DFT results

Cr2AgS4 (I4_1/amd), neutral interstitial helium, supercell of 28 atoms; HSE06 (remark: doubtful: the cell's symmetry or starting geometry may have kept it from a lower structure); highest spin magnetic moment among all atomic sites: 3.017 Bohr magnetons
Hf4Zr2AlAs2 (Amm2); r2SCAN; density: 10.01 g/cm³; mean NN distance: 2.778 Å; cell length a: 3.849 Å; length of lattice vector b: 12.65 Å; unit cell dimension c: 7.317 Å; average distance d_avg from Zr to the 11 nearest atoms: 3.030 Å
In8Sn3(110) (C2/m), 4.3 Å thick; r2SCAN (remark: doubtful); DOS within ~0.2 eV of E_F: 0.460 states/eV per atom
Mg2Ge (P-62m), (10-10) surface, 6.2 Å film; PBEsol; calculated bandgap: 0.00 eV [lab value: bulk Mg2Ge (Fm-3m): band gap 0.57 eV (0 K, indirect)]
Pt3SeS5 (Cm), sheet, 1 layer; HSE06+D3; calculated minimum direct band gap: 2.561 eV; harmonic average of the effective mass of holes over crystal directions: 2.188 m0
Sr2CoCuP2 (P-6m2), neutral antisite phosphorus on the copper sublattice, supercell of 24 atoms; HSE12s; DOS within ~0.4 eV of E_F: 0.177 states/eV per atom; spin polarisation of the electronic states near the Fermi level: 2.98 %; highest spin magnetic moment among all atomic sites: 2.036 Bohr magnetons
NbCr2Se6, neutral selenium vacancy (next to 2 Cr and 1 Nb) in a sheet, supercell of 27 atoms; mBEEF; DOS within ~0.4 eV of E_F: 0.265 states/eV per atom; spin polarisation of the electronic states near the Fermi level: 25.71 %; highest spin magnetic moment among all atomic sites: 3.039 Bohr magnetons
MgNiZn11 (P-1), Co substituting for Zn (next to 10 Zn), 1 in 22; r2SCAN+rVV10 (remark: doubtful); energy of substitution: -0.35 eV
LiRhSe2(10-10) (P-3m1), 16.3 Å thick; PBEsol; surface energy σ: 0.84 J/m2
Cs2AgFeCl6 (Fm-3m); r2SCAN (remark: not the ground state); cell length a: 10.28 Å [lab value: a = 10.27 Å (295 K, powder X-ray diffraction)]
MgAg2GeTe4(100) (I-42m), 6.3 Å thick; HSE06; surface energy σ: 0.15 J/m2
Ca2RhPt3Si4 (C222), calcium-site hafnium, 1-in-6 replacement; mBEEF (remark: doubtful: it includes the strain energy of another functional's geometry); energy of substitution: 0.64 eV